DFT results

compound & symmetry & system & functional & remark & result & experimental value \\
\hline
ordered Ga0.5Al0.5P & #156 & (11-20) facet, 7.7 Å film & PBEsol & - & γ_surf 0.83 J/m2 & - \\
C14 SrMg2 & #194 & - & PBE & - & unit-cell edge length a 6.508 angstrom; c-axis length 10.25 angstrom; ρ_calc 2.406 g/cm3; average nearest-neighbour interatomic distance 3.351 angstrom; shortest interatomic contact 3.180 angstrom & a = 6.43, c = 10.47 Å (C14 (MgZn2 type)) \\
Ga3SbTe6 & - & sheet & AM05 & doubtful & E_vac − E_CBM 4.39 eV & - \\
CaMgCr4O8 & #216 & - & r2SCAN & not the ground state & m_e* 1.03 m_0 & - \\
WSeTe & P63mc & I substituting for Te, 1 in 8 & LDA & - & calculated maximum bandgap in the neighbourhood of the Fermi energy 0.502 eV; calculated energy gap between occupied and unoccupied states 0.000 eV & - \\
HfZr3Si4S4 & #107 & point defect Cl_S (next to 5 Zr), 1 in 8 & PBEsol & - & ΔE_sub 0.89 eV & - \\
La3InC & Pm-3m & neutral In vacancy, 40-atom cell & PBEsol & - & DOS within ~0.4 eV of E_F 0.792 states/eV per atom & - \\
In4PAs2Sb & Amm2 & neutral Sb-on-P antisite, 32-atom cell, from the pure elements & PET-MAD-S 1.6 (machine-learned potential) & - & defect formation enthalpy ΔH_f 0.21 eV & - \\
α-Bi2Pd & C2/m & (010) surface, 8.5 Å film & SevenNet-l3i5 (machine-learned potential) & - & γ_surf 0.48 J/m2 & - \\
trigonal lithium niobate & - & - & HSE06@PBE & - & calculated electronic band gap 5.45 eV & band gap 4.19 eV (ultraviolet reflectivity) \\
ordered Si0.5Ge0.5 & #164 & (11-20) facet, 5.9 Å film, hydrogen-capped & PBEsol & doubtful: it includes the strain energy of another functional's geometry & surface energy referenced to the bulk and molecular H2 0.250 J/m2 & - \\
Heusler FeCo2Ge & - & (110) facet, 4.0 Å film & PBEsol & - & net magnetization 1.26 Bohr magnetons per atom & - \\
Al5P4As & I-4 & (100) surface, 17.4 Å film & PBEsol & - & E_vac − E_CBM 4.70 eV & - \\
HgZn3S2Te2 & #156 & point defect I_Te (site 1 of 4), 1 in 12 & PBEsol & doubtful & M_tot per cell 0.291 Bohr magnetons; max. atomic spin moment m_s 0.023 Bohr magnetons & - \\
GaAlPSb & #156 & (11-20) facet, 6.1 Å film & LDA & - & E_vac − E_CBM 4.88 eV & - \\
Ga4P3N & #215 & - & RPBE & doubtful & DOS within ~0.4 eV of E_F 0.030 states/eV per atom & - \\
alpha-quartz silica & #152 & (0001) facet, 5.5 Å film & HSE06@PBE & - & E_vac − E_CBM 4.33 eV & SiO2 (phase not stated): electron affinity 0.9 eV \\
ordered Sn0.25Si0.75 & #156 & (11-20) facet, 8.0 Å film, hydrogen-capped & LDA & - & E_vac − E_CBM 3.48 eV & - \\
Ga2AlSb3 & #44 & (100) facet, 6.6 Å film & HSEsol & - & E_vac − E_CBM 4.47 eV & - \\
GaAlO3 & R-3 & (11-20) surface, 7.3 Å film & HSE06@PBE & - & calculated electronic band gap 4.07 eV & GaAlO3 (alloy, R-3c): band gap 6.45 eV (film, XPS energy-loss onset) \\
In4AlP4As & Cm & neutral As interstitial, 30-atom cell & PBEsol & - & largest atomic shift in the host crystal 1.105 angstrom & - \\
FeSi-type RuSi & P213 & - & rSCAN & - & calculated minimum direct energy gap 0.394 eV & band gap 0.26 eV (electrical transport) \\
NbAs2 (niobium diarsenide) & #12 & (010) facet, 6.8 Å film & LDA & doubtful: it includes the strain energy of another functional's geometry & γ_surf 1.84 J/m2 & - \\
TiSnO4 & #65 & (010) facet, 13.4 Å film & MACE-MPA-0 (machine-learned potential) & - & γ_surf 0.72 J/m2 & - \\